DFT (PBE) run on Nb2S5 in I4/mmm finished: DOS(E_F) = 0.450 states/eV per atom, arithmetic mean of the Voigt and Reuss shear moduli = 17.70 GPa, E_VRH = 48.05 GPa, relative energy vs. the C2/m polymorph = 135.6 meV per atom, polycrystalline Poisson's ratio ν (Hill average) = 0.358, v_L (polycrystal) = 5.805 km s⁻¹
DFT (PBEsol) run on Cu5CoSn2 in Pmm2 finished: DOS(E_F) = 0.563 states/eV per atom
PBE+D3(BJ) run on CrBr2 in P-3m1 finished: DOS(E_F) = 1.456 states/eV per atom, ⟨v_F⟩ = 1.418 10⁵ m/s, spin polarisation near the Fermi level = 100 %, maximum local spin moment = 3.664 μB, relative energy vs. the P42/mnm polymorph = 20.13 meV per atom
BLYP run on Ga2PSb in R-3m, on the lattice of In2PSb (remark: doubtful) finished: DOS(E_F) = 0.693 states/eV per atom, ⟨v_F⟩ = 7.948 10⁵ m/s
DFT-LDA run on fcc Pb finished: DOS(E_F) = 0.480 states/eV per atom, ⟨v_F⟩ = 14.64 10⁵ m/s
DFT-LDA run on ZrCo2 in Fd-3m finished: DOS(E_F) = 1.268 states/eV per atom
PBE+D3(BJ) run on NbSn2S3Se3 in P3m1, -3% biaxial strain in the (0001) plane finished: DOS(E_F) = 0.267 states/eV per atom, strain energy = 21.16 meV per atom, average in-plane normal stress (+ tensile, − compressive) = -5.142 GPa
optB88-vdW run on awaruite (FeNi3), +1.5% [001] uniaxial strain finished: DOS(E_F) = 0.796 states/eV per atom, ⟨v_F⟩ = 2.942 10⁵ m/s, spin polarisation near the Fermi level = -62.43 %, maximum local spin moment = 2.844 μB, strain energy = 1.341 meV per atom, uniaxial stress (tension positive) = 2.590 GPa; vs experiment: unstrained FeNi3 (Pm-3m): ordered moment = 2.97 μB (for Fe, neutron diffraction)
DFT (r2SCAN) run on CuZnO2 in P3m1 finished: DOS(E_F) = 0.617 states/eV per atom, ⟨v_F⟩ = 2.332 10⁵ m/s
WC run on SnCuO2 in P4mm (remark: doubtful) finished: DOS(E_F) = 0.449 states/eV per atom, ⟨v_F⟩ = 3.289 10⁵ m/s
DFT (PBE) run on ZrNbC2 in R-3m, +0.75% [0001] uniaxial strain finished: DOS(E_F) = 0.339 states/eV per atom, ⟨v_F⟩ = 6.657 10⁵ m/s, strain energy = 0.814 meV per atom, uniaxial stress (tension positive) = 3.126 GPa
DFT (r2SCAN) run on Mo3S4Se2 in P-3m1 finished: DOS(E_F) = 0.435 states/eV per atom
DFT-LDA run on Cs2AuSbCl6 in P4/mmm (remark: doubtful: the k-mesh, or the interpolation on it, may be too coarse) finished: DOS(E_F) = 0.178 states/eV per atom
DFT (PBE) run on HfTiSi2 in P21/m finished: DOS(E_F) = 0.242 states/eV per atom
PBEsol+D3(BJ) run on SnGe in P63mc finished: DOS(E_F) = 0.016 states/eV per atom
PBEsol+U run on Gd2Au2GaBi in P-6m2 finished: DOS(E_F) = 0.561 states/eV per atom, spin polarisation near the Fermi level = 5.53 %, maximum local spin moment = 7.006 μB